First-principles data

crystal	symmetry	case	theory	calculated smallest direct gap [eV]	measured
InAsSSe3	P1	-	evGW0@r2SCAN	2.408	-
BaSrGe	F-43m	-	DFT-HSE06	0.580	-
zinc-blende AlP	F-43m	(111) in-plane biaxial strain of +3%	WC	2.393	unstrained AlP (zincblende, F-43m): smallest direct gap = 3.63 eV (4 K, optical)
wurtzite CdSe	P63mc	+2% uniaxial strain along [1-100], other dimensions held	DFT-HSE06	1.488	unstrained CdSe (hexagonal, P63mc): band gap = 1.7 eV
rhombohedral MoS2	-	-1% [1-100] uniaxial strain	LDA+SOC	1.795	-
Al4P3As	P-4m2	-0.8% [100] uniaxial strain	DFT-HSE06	2.166	-
SiO2	Ibam	under an applied pressure of 6 GPa	HSE06+D3	7.537	SiO2 (P42/mnm) at ambient pressure: optical gap = 8.75 eV (single crystal, 290 K, optical absorption threshold)
NaTlS	P4/nmm	-	DD-RSH-CAM	1.991	-
Ca2Zn2AsS2Cl	Imm2	-	OFR2	0.768	-
SnZrF6	Fm-3m	-	DFT-HSE06	5.672	-
Si7Sn	I-42m	-	r2SCAN0	1.890	-
In3GaAl2N6	P3m1	(0001) in-plane biaxial strain of +2.4%, no out-of-plane cell relaxation	optPBE-vdW	0.389	-